Crystal & Space group & System & Method & Result & experiment \\
\hline
chalcopyrite silver gallium ditelluride & - & +0.5% equibiaxial strain in (001) & HSE & cell volume per atom 31.0 Å^3/atom & unstrained AgGaTe2 (I-42d): volume = 29.51 Å³/atom (diffraction) \\
NaBiSn$_{2}$O$_{6}$ & C2/m, No. 12 & - & ωB97X & theoretical electronic band gap 7.82 eV & - \\
Ga$_{4}$NAs$_{2}$P & R3m, No. 160 & P = 5 GPa & LDA & density of states within about 0.2 eV of the Fermi energy 0.062 states/eV per atom & - \\
Ge$_{4}$SSe$_{2}$Te & Pm, No. 6 & - & TASK & theoretical smallest direct gap 1.203 eV & - \\
Pb2Zn3Se5 & R3m & at 3 GPa & BEEF-vdW & conduction-band effective mass 0.73 m_e & - \\
Ag$_{8}$Al & I4/mmm, No. 139 & - & PET-OMat-S (machine-learned potential) & formation enthalpy -0.04 eV atom⁻¹ & - \\
C18H10F6 & P-1 & - & LDA & cell volume per atom 9.2 Å^3/atom & volume = 10.45 Å³/atom (183 K, diffraction) \\
V$_{4}$Al & Fmmm, No. 69 & - & vdW-DF2 & density of states within about 0.2 eV of the Fermi energy 1.411 states/eV per atom & - \\
GaInPAs & Pmm2, No. 25 & P = 0.5 GPa & r²SCAN & cell volume per atom 24.0 Å^3/atom & - \\
LiCrTe2 & R-3m & - & GGA-PBEsol & max. atomic spin moment m$_{s}$ 3.066 μ_B & LiCrTe2 (P-3m1): ordered moment = 3.09 μB (for Cr, 1.8 K, neutron powder diffraction) \\
Sn$_{2}$PtS$_{6}$ & C2/m, No. 12 & -1.5% equibiaxial strain in (001) & r²SCAN+D3(BJ) & total energy per atom referenced to zero strain 2.966 meV/atom; average in-plane normal stress (+ tensile, − compressive) -1.441 GPa & - \\
Mn$_{2}$Au$_{10}$AlIn & I4/mmm, No. 139 & non-spin-polarized & GGA-PBEsol & density of states within about 0.4 eV of the Fermi energy 1.324 states/eV per atom; energy relative to the FM-initialized state 1997 meV per Mn atom & - \\
α-sodium cobalt oxide & - & uniaxially strained by -0.5% along [1$\bar{1}$00] & HSE03 & theoretical smallest direct gap 3.938 eV & - \\
Sc$_{2}$ZrTiCo$_{4}$ & P4/mmm, No. 123 & +2.4% equibiaxial strain in (100) & BEEF-vdW & theoretical electronic band gap 0.00 eV & - \\
PdRu & P-3m1 & - & LDA & density of states within about 0.2 eV of the Fermi energy 1.300 states/eV per atom & - \\
Ca3WO6 & P21/c & +1.2% uniaxial strain along [100] & CHGNet 0.3.0 (machine-learned potential) & total energy per atom referenced to zero strain 0.694 meV/atom; σ$_{uniaxial}$ (tensile > 0) 1.418 GPa & - \\